Calculated properties

Al3RuIrMo3 (P3m1, no. 156) was studied in PET-OMAD-S (machine-learned potential) (remark: without LO-TO splitting), where its highest zone-center phonon frequency equals 387 cm⁻¹.
Within r2SCAN+rVV10, MnNi7 (Fm-3m) is found to have a formation energy of -0.09 eV per atom.
Pt2B (P6_3/mmc, no. 194) was studied in r²SCAN, where its density of states within about 0.2 eV of the Fermi level equals 0.540 states/eV per atom, its Drude plasma energy (mean over directions) equals 5.945 eV, its Drude plasma energy (in the basal plane) equals 6.072 eV, its Drude plasma energy (along c) equals 5.683 eV, its resistivity times mean free path, ρλ (mean over directions) equals 8.578 10⁻¹⁶ Ω m² and its resistivity times mean free path, ρλ (in the basal plane) equals 8.072 10⁻¹⁶ Ω m².
Rh3TaTi2 (P4/mmm, no. 123) was studied in SevenNet-l3i5 (machine-learned potential), where its shear modulus (Hill average) equals 25.06 GPa, its Young's modulus (Hill average) equals 71.32 GPa, its elastic constant C11 equals 199.1 GPa, its elastic constant C12 equals 121.7 GPa, its elastic constant C13 equals 135.7 GPa and its elastic constant C33 equals 207.8 GPa.
Within r²SCAN, GaNa4I3Cl2 (Cm, no. 8) is found to have a density of 3.414 g/cm³, a mean distance to the nearest neighbour of 2.965 Å, a lattice constant a of 14.55 Å, a lattice constant b of 4.350 Å, a lattice constant c of 10.84 Å and a β of the conventional cell of 119.6 °.
Na4CsCl5 (Immm, no. 71) was studied in r²SCAN, where its mean electron effective mass equals 0.43 electron masses.
Hg4Se3Te (R3m, no. 160) was studied in r²SCAN, where its formation energy equals -0.23 eV per atom.
KBrCl2 (R-3m) (on the lattice of RbBrCl2) was studied in GGA-PBEsol, where its lowest optical phonon at the zone centre (negative if imaginary) equals 38.35 cm⁻¹, its mean electronic relative permittivity equals 3.284, its long-wavelength refractive index (mean over directions) equals 1.812 and its birefringence (extraordinary less ordinary index) equals 0.597.
Within HSE, FeNbTi (Imma, no. 74) is found to have a formation energy of 0.36 eV per atom.
Within PET-MAD-S 1.6 (machine-learned potential), Ni2B (I4/mcm, no. 140) ((001) plane strained biaxially by +2%) is found to have a lowest optical phonon at the zone centre (negative if imaginary) of 129.0 cm⁻¹.
Within r²SCAN, TiZr2HfO8 (Pm, no. 6) ((001) plane strained biaxially by +1%) is found to have an energy relative to the unstrained cell of 1.233 meV/atom and a mean in-plane stress, positive in tension of 0.997 GPa.
CdZnZrSc (I4/mmm, no. 139) (at the lattice parameters of YZrZnCd) was studied in HSE (remark: without LO-TO splitting), where its highest zone-center phonon frequency equals 205 cm⁻¹.
Within Stillinger-Weber (force field), Hg3ZnS4 (Amm2, no. 38) (at the lattice parameters of ZnHg3Se4) (remark: without LO-TO splitting) is found to have a highest zone-center phonon frequency of 448 cm⁻¹.
Mg2Cd3SeTe4 (I-4m2, no. 119) (at a pressure of 1 GPa) was studied in PET-OMAD-S (machine-learned potential), where its volume equals 31.6 Å³ per atom.
Cu3Sr2O5 (Cmmm, no. 65) was studied in HSE (remark: doubtful: it relaxed to a cell whose proportions differ from the given one's by over 8%), where its volume equals 13.5 Å³ per atom.
Pb3MgSnS5 (R3m) (on the lattice of Pb3CdSnS5) was studied in LC-ωPBE, where its calculated smallest direct gap equals 4.606 eV.
AlBiF6 (R-3, no. 148) was studied in HSE (remark: without LO-TO splitting), where its highest zone-center phonon frequency equals 617 cm⁻¹.
Mg3BeO4 (I-42m, no. 121) was studied in r²SCAN, where its formation energy equals -2.79 eV per atom.
Within GGA-PBEsol, Zn2SrF6 (P-31m, no. 162) (+1% [1-100] uniaxial strain) is found to have a lowest optical phonon at the zone centre (negative if imaginary) of 93.14 cm⁻¹, a mean electronic relative permittivity of 2.320 and a long-wavelength refractive index (mean over directions) of 1.523.
Within r²SCAN, Cu5In (C2/m) (+1.5% biaxial strain in the (001) plane) is found to have a density of states within about 0.2 eV of the Fermi level of 0.302 states/eV per atom, an energy relative to the unstrained cell of 4.173 meV/atom and a mean in-plane stress, positive in tension of 3.147 GPa.
Bi2LaO4Cl (P4/mmm, no. 123) was studied in PET-OMat-S (machine-learned potential) (remark: without LO-TO splitting), where its highest zone-center phonon frequency equals 519 cm⁻¹.
When Al2GaN3 (alloy, P63mc) is measured, the band gap is 4.87 eV (film, optical transmittance and reflectance). Al2GaN3 (P6_3mc, no. 186) was studied in r2SCAN0, where its calculated band gap equals 5.80 eV.
Zn2MgSeTe2 (P3m1, no. 156) was studied in PBEsol+U, where its mean electron effective mass equals 0.13 electron masses.
Within LDA, PbSiGe6 (I-4) (+3% biaxial strain in the (001) plane) (remark: without LO-TO splitting) is found to have a highest zone-center phonon frequency of 347 cm⁻¹.